When As2 Ga1 In3 N2 in Cm, No. 8 (-0.5% (010) biaxial strain) is calculated with PET-MAD-S 1.6+D3(BJ) (machine-learned potential) (remark: without LO-TO splitting), the ω_max(Γ) is 547 cm-1.
When Al3 Ni1 Ru2 in P4/mmm, No. 123 is calculated with HSE12s, the theoretical band gap is 0.00 eV.
When beta-Sn in I4₁/amd, No. 141 is calculated with PBEsol+D3(BJ), the theoretical band gap is 0.00 eV. In experiments on Sn (I41/amd), the band gap is 0 eV (a metal, no gap).
We ran DFT-PBEsol on Bi1 K2 S3 Se1 Y1 in Pm, No. 6 and found that its wavenumber of the lowest-lying optical phonon at the Brillouin zone centre (negative if imaginary) is 53.21 cm-1, its ε_∞ (isotropic average) is 6.315 and its directionally averaged long-wavelength refractive index is 2.513.
We ran DFT-PBEsol on Al2 In2 P3 Sb1 in R3m, No. 160 (+2% equibiaxial strain in (112̄0), other strain components zero) (remark: without LO-TO splitting) and found that its ω_max(Γ) is 407 cm-1.
We ran MACE-MPA-0 (machine-learned potential) on Sc2AlC in P63/mmc and found that its average volume per atom is 17.4 A^3/atom.
When Ga1 In1 Lu1 in P6̄m2, No. 187 is calculated with DFT-r2SCAN, the average volume per atom is 21.4 A^3/atom.
We ran DFT-PBEsol on C1 In1 Nb1 V1 in P3̄m1, No. 164 and found that its C33 is 275.0 GPa, its C44 is 109.5 GPa, its ν_H is 0.240, its polycrystalline longitudinal elastic wave velocity v_l is 6.116 km s⁻¹, its transverse elastic wave velocity in the polycrystal is 3.578 km s⁻¹ and its Debye temperature from elastic constants is 486.3 K.
We ran DFT-r2SCAN on O8 Si1 Sn6 in F4̄3m, No. 216 (remark: doubtful: the cells may differ in a second way, such as a distortion that only some of them made, so their differences needn't come from the stated change) and found that its directionally averaged long-wavelength refractive index is 2.240.
When CsCu2BiCl6 in R-3 is calculated with DFT-r2SCAN (remark: without LO-TO splitting), the ω_max(Γ) is 271 cm-1.
When Br6 Cs1 Sb1 in R3̄, No. 148 is calculated with PET-OMat-S (machine-learned potential), the formation energy from the elements is -0.95 eV atom⁻¹.
When Ti2Ni3 in C2/m is calculated with DFT-r2SCAN, the N(E) within ~0.2 eV of E_F is 0.859 states/eV per atom, the direction-averaged Drude plasma frequency is 3.056 eV and the direction-averaged ρλ is 13.07 10⁻¹⁶ Ω m².